First-principles data

DFT (PBE) run on Al1 K1 Mo2 O8 in #164 finished: one-third of the trace of the high-frequency dielectric tensor = 3.073, isotropically averaged refractive index n(λ → ∞) = 1.753, birefringence (n_e − n_o) = -0.046
DFT (PBEsol) run on Ge1 O4 Si1 in #65, in the SnSiO₄ lattice (remark: doubtful) finished: one-third of the trace of the high-frequency dielectric tensor = 4.673, isotropically averaged refractive index n(λ → ∞) = 2.162
DFT (PBEsol) run on Cd1 Na2 Se2 in #72 (remark: doubtful) finished: one-third of the trace of the high-frequency dielectric tensor = 5.424, isotropically averaged refractive index n(λ → ∞) = 2.329
DFT (PBE) run on C2 Pb1 Si1 in #156 (remark: doubtful) finished: one-third of the trace of the high-frequency dielectric tensor = 11.13
DFT (PBEsol) run on Mg1 Te2 Zn1 in #156, ε_biax = +0.8% in the (0001) plane (remark: doubtful) finished: one-third of the trace of the high-frequency dielectric tensor = 7.245
DFT (PBE) run on Cd1 S1 in #186, at p = 1 GPa (remark: doubtful) finished: one-third of the trace of the high-frequency dielectric tensor = 6.231, isotropically averaged refractive index n(λ → ∞) = 2.496 [expt.: Cd1 S1 (greenockite, P63mc) at ambient pressure: refractive index = 2.5; Cd1 S1 (hexagonal, P63mc) at ambient pressure: electronic permittivity = 5.3 (298 K)]
DFT (PBEsol) run on B1 In1 N2 in #160 (remark: doubtful) finished: one-third of the trace of the high-frequency dielectric tensor = 8.042, isotropically averaged refractive index n(λ → ∞) = 2.836
DFT (PBEsol) run on C2 Si1 Ti1 in #156, uniaxial [0001] strain of +1% (remark: doubtful) finished: one-third of the trace of the high-frequency dielectric tensor = 14.23
PBE+D3(BJ) run on Mg1 O2 Zn1 in #156, ε_biax = +3% in the (0001) plane finished: one-third of the trace of the high-frequency dielectric tensor = 3.828, isotropically averaged refractive index n(λ → ∞) = 1.956
DFT-LDA run on rock-salt KCl in Fm-3m finished: one-third of the trace of the high-frequency dielectric tensor = 2.511, isotropically averaged refractive index n(λ → ∞) = 1.585, birefringence (n_e − n_o) = 0.000 [expt.: electronic permittivity = 2.13 (NaCl structure, square of refractive index), refractive index = 1.454 (at 10600 nm)]
DFT (PBE) run on Al3InN4 in Pm-3m finished: one-third of the trace of the high-frequency dielectric tensor = 5.944
DFT (PBEsol) run on Li3N in P6/mmm (remark: doubtful) finished: one-third of the trace of the high-frequency dielectric tensor = 5.979, isotropically averaged refractive index n(λ → ∞) = 2.445 [expt.: refractive index = 2.12 (at 589 nm)]
DFT (PBEsol) run on zincblende AlN finished: one-third of the trace of the high-frequency dielectric tensor = 4.639, isotropically averaged refractive index n(λ → ∞) = 2.154, birefringence (n_e − n_o) = 0.000 [expt.: electronic permittivity = 4.2 (zinc blende); AlN (wurtzite, P63mc): refractive index = 2.2 (300 K)]
DFT-LDA run on LiF in F-43m finished: one-third of the trace of the high-frequency dielectric tensor = 1.938, isotropically averaged refractive index n(λ → ∞) = 1.392, birefringence (n_e − n_o) = 0.000 [expt.: LiF (Fm-3m): electronic permittivity = 1.96, refractive index = 1.39 (visible spectrum)]
DFT (PBEsol) run on Al1 In1 N2 in #156, uniaxial [0001] strain of +1% (remark: doubtful) finished: one-third of the trace of the high-frequency dielectric tensor = 6.531
DFT (PBE) run on Mg1 O4 Zn3 in #156, ε_biax = -2.4% in the (0001) plane (remark: doubtful) finished: one-third of the trace of the high-frequency dielectric tensor = 4.363, isotropically averaged refractive index n(λ → ∞) = 2.089
DFT (PBEsol) run on Br1 K1 O3 in #160 finished: one-third of the trace of the high-frequency dielectric tensor = 2.755, isotropically averaged refractive index n(λ → ∞) = 1.660, birefringence (n_e − n_o) = -0.139 [expt.: refractive index = 1.678 (trigonal, at 589 nm, in the basal plane)]
DFT (PBE) run on Al1 B1 N1 P1 in #156, ε_biax = -3% in the (0001) plane (remark: doubtful) finished: one-third of the trace of the high-frequency dielectric tensor = 7.434, isotropically averaged refractive index n(λ → ∞) = 2.727
DFT (PBEsol) run on Ag1 K5 Se3 in #189, ε_biax = -0.75% in the (0001) plane (remark: doubtful) finished: one-third of the trace of the high-frequency dielectric tensor = 4.339, isotropically averaged refractive index n(λ → ∞) = 2.083
DFT (PBEsol) run on Co1 Li1 O1 Se1 in #160 (remark: doubtful) finished: one-third of the trace of the high-frequency dielectric tensor = 12.74, isotropically averaged refractive index n(λ → ∞) = 3.569
DFT (PBE) run on N8 Sn3 Zr3 in #44 (remark: doubtful) finished: one-third of the trace of the high-frequency dielectric tensor = 9.074
DFT-LDA run on zincblende AlAs in #216 finished: one-third of the trace of the high-frequency dielectric tensor = 9.564 [expt.: electronic permittivity = 8.16]
DFT (PBE) run on Nb2 O6 Sr1 in #123, ε_biax = +2.25% in the (001) plane finished: one-third of the trace of the high-frequency dielectric tensor = 6.127, isotropically averaged refractive index n(λ → ∞) = 2.475, birefringence (n_e − n_o) = -0.020
DFT (PBEsol) run on O2-type LiCoO₂, -2.25% biaxial strain parallel to (0001), zero out-of-plane strain (remark: doubtful) finished: one-third of the trace of the high-frequency dielectric tensor = 8.619, isotropically averaged refractive index n(λ → ∞) = 2.936